Simulation summary

AlNb2W3 (P4/mmm) / r2SCAN / mass density: 12.90 g/cm³ / average distance from each atom to its closest neighbor: 2.756 angstrom / cell parameter a: 3.313 angstrom / c-axis length: 8.968 angstrom / average distance from the Al site to its 8 nearest neighbors: 2.702 angstrom
SnK4GeSe2Te2 (Pm) / r2SCAN / mass density: 3.340 g/cm³ / average distance from each atom to its closest neighbor: 2.889 angstrom / cell parameter a: 9.061 angstrom / b-axis lattice constant: 4.395 angstrom / c-axis length: 9.716 angstrom / cell angle beta (conventional cell): 102.1 deg
AuPtIrHf (Pmmm) / r2SCAN / mass density: 19.42 g/cm³ / average distance from each atom to its closest neighbor: 2.795 angstrom / cell parameter a: 3.863 angstrom / b-axis lattice constant: 4.040 angstrom / c-axis length: 4.178 angstrom / average distance from the Hf site to its 12 nearest neighbors: 2.849 angstrom
Zn3STe2 (C222) / r2SCAN / mass density: 5.797 g/cm³ / average distance from each atom to its closest neighbor: 2.549 angstrom / cell parameter a: 4.225 angstrom / b-axis lattice constant: 7.014 angstrom / c-axis length: 9.346 angstrom / average first-shell bond length around the Zn site: 2.549 angstrom
ZnPt5 (Cmmm) / r2SCAN / mass density: 19.28 g/cm³ / average distance from each atom to its closest neighbor: 2.732 angstrom / cell parameter a: 3.916 angstrom / b-axis lattice constant: 11.76 angstrom / c-axis length: 3.895 angstrom / average distance from the Zn site to its 12 nearest neighbors: 2.749 angstrom
Al3Cu2NiHfY2 (Amm2) / r2SCAN / mass density: 6.469 g/cm³ / average distance from each atom to its closest neighbor: 2.631 angstrom / cell parameter a: 3.960 angstrom / b-axis lattice constant: 11.88 angstrom / c-axis length: 6.797 angstrom / average distance from the Hf site to its 11 nearest neighbors: 2.941 angstrom
Ti3NbSi2Ge2 (Pm) / r2SCAN / mass density: 5.862 g/cm³ / average distance from each atom to its closest neighbor: 2.514 angstrom / cell parameter a: 5.070 angstrom / b-axis lattice constant: 3.652 angstrom / c-axis length: 7.158 angstrom / cell angle beta (conventional cell): 110.6 deg
Pd (Fm-3m), +2.4% [110] uniaxial strain / r2SCAN / mass density: 11.79 g/cm³ / average distance from each atom to its closest neighbor: 2.754 angstrom / shortest center-to-vertex distance in the Pd coordination polyhedron: 2.754 angstrom / longest Pd–X distance (X = first-shell neighbor): 2.830 angstrom / mean transverse normal strain: -0.945 %; vs measured: unstrained Pd (Fm-3m): density 12.02 g/cm³ (wrought metal)
HfPtAgCu (I-4m2) / PBEsol / mass density: 14.41 g/cm³ / average distance from each atom to its closest neighbor: 2.805 angstrom / cell parameter a: 3.991 angstrom / c-axis length: 7.884 angstrom / average distance from the Ag site to its 12 nearest neighbors: 2.810 angstrom
Ba3As5PN8O6 (P1) / HSE06 / mass density: 5.054 g/cm³ / average distance from each atom to its closest neighbor: 1.827 angstrom / cell parameter a: 6.539 angstrom / b-axis lattice constant: 7.670 angstrom / c-axis length: 7.726 angstrom / mean nearest-neighbour (NN) distance of phosphorus for a coordination number of 4: 1.616 angstrom
MoKLiO4 (I-4) / r2SCAN / mass density: 2.593 g/cm³ / average distance from each atom to its closest neighbor: 1.936 angstrom / cell parameter a: 5.658 angstrom / c-axis length: 8.243 angstrom / average distance from the K site to its 4 nearest neighbors: 2.743 angstrom
BiSc6Sb3Te2 (C2) / r2SCAN / mass density: 5.909 g/cm³ / average distance from each atom to its closest neighbor: 2.917 angstrom / cell parameter a: 7.228 angstrom / b-axis lattice constant: 12.54 angstrom / c-axis length: 7.229 angstrom / cell angle beta (conventional cell): 109.4 deg
GaZr3 (Pm-3m) / r2SCAN / mass density: 6.960 g/cm³ / average distance from each atom to its closest neighbor: 3.071 angstrom / cell parameter a: 4.343 angstrom / average distance from the Ga site to its 12 nearest neighbors: 3.071 angstrom
V2ZrS4Se2 (P-3m1) / rVV10 / mass density: 4.252 g/cm³ / average distance from each atom to its closest neighbor: 2.487 angstrom / cell parameter a: 3.507 angstrom / c-axis length: 17.57 angstrom / average distance from the Zr site to its 6 nearest neighbors: 2.550 angstrom
Al5N2As3 (R3m) / r2SCAN / mass density: 3.702 g/cm³ / average distance from each atom to its closest neighbor: 2.124 angstrom / cell parameter a: 3.642 angstrom / average first-shell bond length around the Al site: 2.215 angstrom
CsLiMgO2 (C2/m) / HSE06 / mass density: 4.231 g/cm³ / average distance from each atom to its closest neighbor: 2.187 angstrom / cell parameter a: 10.91 angstrom / b-axis lattice constant: 3.478 angstrom / c-axis length: 8.910 angstrom / cell angle beta (conventional cell): 114.4 deg
CdAg2GeS2Se2 (Fmm2) / r2SCAN / mass density: 5.242 g/cm³ / average distance from each atom to its closest neighbor: 2.392 angstrom / cell parameter a: 8.023 angstrom / b-axis lattice constant: 8.249 angstrom / c-axis length: 11.93 angstrom / average distance from the Ge site to its 4 nearest neighbors: 2.311 angstrom
NiCuLa3 (Cmcm) / r2SCAN / mass density: 6.749 g/cm³ / average distance from each atom to its closest neighbor: 3.052 angstrom / cell parameter a: 5.104 angstrom / b-axis lattice constant: 20.38 angstrom / c-axis length: 5.098 angstrom / mean nearest-neighbour (NN) distance of copper for a coordination number of 8: 3.087 angstrom
CuZn2Mg3 (Cmmm) / r2SCAN / mass density: 4.471 g/cm³ / average distance from each atom to its closest neighbor: 2.750 angstrom / cell parameter a: 4.510 angstrom / b-axis lattice constant: 13.49 angstrom / c-axis length: 3.262 angstrom / average distance from the Zn site to its 14 nearest neighbors: 2.971 angstrom
CdSe (C2/m) / PBEsol / mass density: 7.137 g/cm³ / average distance from each atom to its closest neighbor: 2.809 angstrom / mean nearest-neighbour (NN) distance of cadmium for a coordination number of 6: 2.813 angstrom; vs measured: CdSe (P63mc): density 5760 kg/m³
ordered Ba0.5Sr0.5Ga2 (P6/mmm) / r2SCAN / mass density: 5.121 g/cm³ / average distance from each atom to its closest neighbor: 2.854 angstrom / cell parameter a: 4.348 angstrom / c-axis length: 9.977 angstrom / average distance from the Ga site to its 3 nearest neighbors: 2.511 angstrom
Nb2SiSb3 (P-4m2) / r2SCAN / mass density: 7.878 g/cm³ / average distance from each atom to its closest neighbor: 2.827 angstrom / cell parameter a: 3.857 angstrom / c-axis length: 8.207 angstrom / average distance from the Nb site to its 9 nearest neighbors: 2.892 angstrom
A15 Nb3Si (Pm-3n), +0.5% uniaxial strain along [110] / r2SCAN / mass density: 7.675 g/cm³ / average distance from each atom to its closest neighbor: 2.624 angstrom / shortest center-to-vertex distance in the Si coordination polyhedron: 2.849 angstrom / longest Si–X distance (X = first-shell neighbor): 2.859 angstrom / mean transverse normal strain: -0.161 %; vs measured: unstrained Nb3Si (hexagonal): density 7.8 g/cm³
GaB4N3P2 (Cm) / PBEsol / mass density: 3.897 g/cm³ / average distance from each atom to its closest neighbor: 1.700 angstrom / cell parameter a: 10.54 angstrom / b-axis lattice constant: 2.654 angstrom / c-axis length: 7.787 angstrom / cell angle beta (conventional cell): 121.9 deg
NiLaSi (I41md) / r2SCAN / mass density: 6.115 g/cm³ / average distance from each atom to its closest neighbor: 2.597 angstrom / cell parameter a: 4.192 angstrom / c-axis length: 13.95 angstrom / average distance from the Si site to its 3 nearest neighbors: 2.373 angstrom; vs measured: a = 4.178, c = 14.066 Å (powder XRD)
Pt3Te4Se2 (R3) / r2SCAN+D3(BJ) / mass density: 9.872 g/cm³ / average distance from each atom to its closest neighbor: 2.621 angstrom / cell parameter a: 6.832 angstrom / c-axis length: 15.65 angstrom / mean nearest-neighbour (NN) distance of selenium for a coordination number of 3: 2.585 angstrom / mean nearest-neighbour (NN) distance of tellurium for a coordination number of 3: 2.669 angstrom
Mo2W2Nb3Ta (I4mm) / r2SCAN / mass density: 12.65 g/cm³ / average distance from each atom to its closest neighbor: 2.785 angstrom / cell parameter a: 4.556 angstrom / c-axis length: 12.89 angstrom / mean nearest-neighbour (NN) distance of tantalum for a coordination number of 8: 2.791 angstrom / mean nearest-neighbour (NN) distance of niobium for a coordination number of 8: 2.790 angstrom
RuPdSi (F-43m) / r2SCAN / mass density: 8.816 g/cm³ / average distance from each atom to its closest neighbor: 2.433 angstrom / cell parameter a: 5.620 angstrom / average distance from the Ru site to its 4 nearest neighbors: 2.433 angstrom
In2AlP2N (P3m1) / r2SCAN / mass density: 4.528 g/cm³ / average distance from each atom to its closest neighbor: 2.312 angstrom / cell parameter a: 3.821 angstrom / c-axis length: 9.644 angstrom / average distance from the N site to its 4 nearest neighbors: 2.235 angstrom
Pb2SSeTe2 (C2) / PBEsol / mass density: 6.741 g/cm³ / average distance from each atom to its closest neighbor: 2.706 angstrom / b-axis lattice constant: 5.721 angstrom / c-axis length: 5.760 angstrom / cell angle beta (conventional cell): 114.4 deg / average distance from the Pb site to its 4 nearest neighbors: 3.055 angstrom
SiS (Cmc21) / rev-vdW-DF2 / mass density: 2.245 g/cm³ / average distance from each atom to its closest neighbor: 2.174 angstrom / cell parameter a: 3.333 angstrom / b-axis lattice constant: 13.48 angstrom / c-axis length: 3.960 angstrom / average distance from the Si site to its 3 nearest neighbors: 2.242 angstrom; vs measured: SiS (phase not stated): density 1.853 g/cm³ (288 K)
Tl2Al2SSe3 (P3m1) / r2SCAN / mass density: 6.578 g/cm³ / average distance from each atom to its closest neighbor: 2.722 angstrom / cell parameter a: 3.724 angstrom / c-axis length: 15.38 angstrom / average distance from the Al site to its 6 nearest neighbors: 2.550 angstrom